Formula, Symmetry, System, measured, Method, Remark, Result
AlWCo4, F-43m, -, -, DFT-PBEsol, -, density 10.81 g/cm³; mean distance to the nearest neighbour 2.422 Å; lattice constant a 6.499 Å; mean distance from the Al site to its 16 nearest neighbours 2.723 Å
W₃Co₃SnGeSi₂, "Pm, monoclinic", -, -, DFT-PBEsol, -, density 11.30 g/cm³; mean distance to the nearest neighbour 2.325 Å; lattice constant a 5.971 Å; lattice constant b 3.479 Å; lattice constant c 6.906 Å; β of the conventional cell 91.82 °
2H-tin disulfide, -, -, "density 4.5 g/cm³ (hexagonal), a = 3.65, c = 5.89 Å (CdI2 type)", PBE+D3(BJ), -, density 4.495 g/cm³; mean distance to the nearest neighbour 2.582 Å; lattice constant a 3.667 Å; lattice constant c 5.800 Å; mean distance from the Sn site to its 6 nearest neighbours 2.582 Å
AuIn₂, "C2/m, monoclinic", -, AuIn2 (Fm-3m): density 10.3 g/cm³, DFT-PBEsol, -, density 10.71 g/cm³; mean distance to the nearest neighbour 2.953 Å; lattice constant a 12.59 Å; lattice constant b 3.303 Å; lattice constant c 3.267 Å; β of the conventional cell 103.2 °
TaNbC₂, "Pmm2, orthorhombic", -, -, DFT-PBEsol, -, density 10.92 g/cm³; mean distance to the nearest neighbour 2.253 Å; lattice constant a 2.857 Å; lattice constant b 3.026 Å; lattice constant c 5.240 Å; mean distance from the C site to its 6 nearest neighbours 2.257 Å
rock-salt lithium fluoride, -, -0.8% uniaxial strain parallel to [001], "unstrained LiF (Fm-3m): density 2.6 g/cm³ (single crystal, 293 K)", DFT-PBEsol, -, density 2.705 g/cm³; mean distance to the nearest neighbour 1.983 Å; shortest distance from Li to its first shell of neighbours 1.983 Å; longest distance from Li to its first shell of neighbours 2.003 Å; mean transverse strain 0.214 %
SnZn₃Se₄, "P4/mmm, tetragonal", -, -, DFT-PBE, -, density 6.078 g/cm³; mean distance to the nearest neighbour 2.656 Å; lattice constant a 3.957 Å; lattice constant c 11.01 Å; mean distance from the Se site to its 6 nearest neighbours 2.782 Å
CrH2, Fm-3m, -, -, DFT-PBE, not the ground state, density 5.177 g/cm³; mean distance to the nearest neighbour 1.779 Å; lattice constant a 4.107 Å; mean distance from the Cr site to its 8 nearest neighbours 1.779 Å
HgZn₄As₃, "P4/mmm, tetragonal", -, -, DFT-PBEsol, -, density 7.071 g/cm³; mean distance to the nearest neighbour 2.615 Å; lattice constant a 4.006 Å; lattice constant c 10.05 Å; mean distance from the Hg site to its 20 nearest neighbours 3.711 Å
Na6CS, P-6m2, -, -, DFT-PBEsol, -, density 1.786 g/cm³; mean distance to the nearest neighbour 2.643 Å; lattice constant a 4.777 Å; lattice constant c 8.563 Å; mean distance from the S site to its 11 nearest neighbours 3.077 Å
Sc₂F₃Cl₃, "P-6m2, hexagonal", -, -, DFT-PBEsol, -, density 3.446 g/cm³
CaZn₅O₆, "R3, rhombohedral", -, -, DFT-PBEsol, -, density 5.112 g/cm³; mean distance to the nearest neighbour 1.988 Å; lattice constant a 5.787 Å; lattice constant c 15.56 Å; mean distance from the Ca site to its 4 nearest neighbours 2.214 Å
InSb, Immm, -, "a = 3.18 Å (synchrotron X-ray diffraction, on the paper's own axes); InSb (zincblende, F-43m): density 5.7751 g/cm³ (300 K)", DFT-PBE, -, density 6.966 g/cm³; mean distance to the nearest neighbour 3.065 Å; lattice constant a 3.266 Å; lattice constant b 5.635 Å; lattice constant c 6.129 Å; shortest distance from In to another atom 3.065 Å
SrAlSiH, "P3m1, trigonal", -, "a = 4.214, c = 4.952 Å (powder)", rVV10, -, density 3.087 g/cm³; mean distance to the nearest neighbour 2.123 Å; lattice constant a 4.228 Å; lattice constant c 4.994 Å; mean distance from the Sr site to its 3 nearest neighbours 2.500 Å
SrPbTi₂O₆, "P4/mmm, tetragonal", "ordering with P4/mmm symmetry, 33% of pairs unlike", -, DFT-PBE, -, density 6.526 g/cm³; mean distance to the nearest neighbour 2.136 Å
WSO6, P4/mmm, -, -, DFT-PBEsol, -, density 5.755 g/cm³; mean distance to the nearest neighbour 1.692 Å; lattice constant a 4.939 Å; lattice constant c 3.690 Å; mean distance from the S site to its 6 nearest neighbours 1.682 Å
Ca₃In, "Fm-3m, cubic", under biaxial strain of -1% in the (001) plane, -, DFT-r2SCAN, -, density 3.015 g/cm³; mean distance to the nearest neighbour 3.478 Å; shortest distance from Ca to its first shell of neighbours 3.478 Å; longest distance from Ca to its first shell of neighbours 3.478 Å; strain normal to the (001) plane 1.292 %
zinc-blende beryllium selenide, -, -2% uniaxial strain parallel to [110], "unstrained BeSe (zincblende, F-43m): density 4.32 g/cm³ (calculated (X-ray) density)", DFT-PBEsol, -, density 4.369 g/cm³; mean distance to the nearest neighbour 2.207 Å; shortest distance from Be to its first shell of neighbours 2.207 Å; longest distance from Be to its first shell of neighbours 2.222 Å; mean transverse strain 0.419 %
Pb₅HgS₆, "P-6m2, hexagonal", -, -, DFT-PBEsol, -, density 6.540 g/cm³; mean distance to the nearest neighbour 2.771 Å; lattice constant a 4.920 Å; lattice constant c 17.31 Å; mean distance from the Pb site to its 4 nearest neighbours 2.846 Å
Bi₄S₃Te₃, "Immm, orthorhombic", -, -, DFT (LDA), -, density 7.965 g/cm³; mean distance to the nearest neighbour 2.895 Å; lattice constant a 4.051 Å; lattice constant b 6.096 Å; lattice constant c 22.20 Å; mean distance from the Bi site to its 6 nearest neighbours 3.036 Å
Ag2CO3, P-1, -, Ag2CO3 (P21/m): density 6.077 g/cm³ (given as specific gravity), DFT-PBE, -, density 5.186 g/cm³; mean distance to the nearest neighbour 1.613 Å; lattice constant a 4.652 Å; lattice constant b 5.420 Å; lattice constant c 7.525 Å; mean distance from the Ag site to its first shell of neighbours 2.662 Å
SrZn₂, "Fd-3m, cubic", -, -, DFT-PBEsol, -, density 5.598 g/cm³; mean distance to the nearest neighbour 3.003 Å; lattice constant a 8.032 Å; mean distance from the Zn site to its 6 nearest neighbours 2.840 Å
AlB5P6, Amm2, -, -, PBE+D3(BJ), -, density 2.243 g/cm³; mean distance to the nearest neighbour 1.883 Å; lattice constant a 6.881 Å; lattice constant b 3.284 Å; lattice constant c 17.48 Å; mean distance from the P site to its first shell of neighbours 1.880 Å
Sn7ZnO8, Cm, -, -, rev-vdW-DF2, -, density 6.223 g/cm³; mean distance to the nearest neighbour 2.138 Å; lattice constant a 5.223 Å; lattice constant b 4.487 Å; lattice constant c 23.44 Å; β of the conventional cell 95.60 °